DFT results

DD-PBE0 gives AuAlS$_2$ (No. 13) (+0.75% uniaxial strain parallel to [001]) a calculated lowest direct bandgap of 2.188 eV. DFT-PBEsol predicts that InGa3N4 (P-43m) has a calculated lowest direct bandgap of 0.979 eV. When In0.25Ga0.75N (alloy, wurtzite, P63mc) is measured, the band gap is 2.71 eV (film, spectroscopic ellipsometry). DFT-PBEsol gives SiO$_2$ (No. 182) (+2.4% strain along the [0001] axis, no transverse cell relaxation) a calculated lowest direct bandgap of 5.489 eV. Measurements on unstrained SiO2 (P42/mnm) find an optical gap of 8.75 eV (single crystal, 290 K, optical absorption threshold). DFT-PBEsol predicts that Mg$_4$SSe$_2$Te (No. 160) has a calculated lowest direct bandgap of 1.373 eV. r²SCAN+D3(BJ)-ATM gives K3Ta2BiO9 (P-3m1) a calculated lowest direct bandgap of 2.326 eV. r²SCAN+D3(BJ)-ATM predicts that InAl3P2As2 (R3m) (-1% biaxial strain in the (0001) plane) has a calculated lowest direct bandgap of 2.226 eV. evGW0@r²SCAN gives Sr$_2$ZnO$_3$ (No. 62) a calculated lowest direct bandgap of 4.663 eV. revM11 predicts that CuGaSTe (I212121) (on the lattice of CuAlSTe) has a calculated lowest direct bandgap of 5.861 eV. DFT-HSE06 predicts that LaPbO2Br (I4mm) (+1% biaxial strain in the (001) plane) has a calculated lowest direct bandgap of 4.098 eV. M05-2X predicts that BiCuSeO (P4/nmm) has a calculated lowest direct bandgap of 4.357 eV. r²SCAN0+SOC gives Sn4STe3 (R-3m) (+2% uniaxial strain along [11-20], other dimensions held) (remark: doubtful: the cells may be in different spin or electronic states, so their differences needn't come from the stated change) a calculated lowest direct bandgap of 0.529 eV, an energy relative to the unstrained structure of 3.267 meV atom⁻¹ and a uniaxial tensile stress (negative in compression) of 1.817 GPa. DFT (LDA) gives SrB$_2$PtO$_6$ (No. 148) (P = 8 GPa) a calculated lowest direct bandgap of 2.510 eV. HSE06+D3(BJ) predicts that SbSeCl (No. 186) has a calculated lowest direct bandgap of 1.362 eV. DFT-r2SCAN predicts that Pb$_3$ZnSTe$_2$Se (No. 6) (-2.4% uniaxial strain parallel to [001]) has a calculated lowest direct bandgap of 1.044 eV. DFT-HSE06 gives Be2CdZn2S5 (R3m) (at 8 GPa) a calculated lowest direct bandgap of 3.366 eV. B3PW91 predicts that GeSe (No. 166) has a calculated lowest direct bandgap of 0.780 eV. Experimentally, GeSe (orthorhombic layered, Pnma) has a smallest direct gap of 1.21 eV (300 K, photoreflectance). evGW0@PBEsol predicts that ScWN$_3$ (No. 40) (at the lattice parameters of YWN$_3$) has a calculated lowest direct bandgap of 2.135 eV. r²SCAN+rVV10+SOC predicts that AgC2N3 (Pnma) (+2% biaxial strain in the (001) plane) has a calculated lowest direct bandgap of 3.934 eV. r²SCAN0 predicts that NaInS$_2$ (No. 156) has a calculated lowest direct bandgap of 3.896 eV. B3PW91 gives Rb$_2$TeBr$_6$ (No. 87) a calculated lowest direct bandgap of 3.454 eV. DFT (LDA) gives Sr$_3$BaO$_4$ (No. 221) a calculated lowest direct bandgap of 2.337 eV. DFT-PBEsol predicts that Zn$_2$CdHgS$_3$Se (No. 6) has a calculated lowest direct bandgap of 0.514 eV. DFT-r2SCAN predicts that Al$_3$PSb$_2$ (No. 25) (at the lattice parameters of Ga$_3$PSb$_2$) has a calculated lowest direct bandgap of 0.763 eV. DFT (LDA) predicts that AlClBr$_2$ (No. 1) has a calculated lowest direct bandgap of 3.866 eV.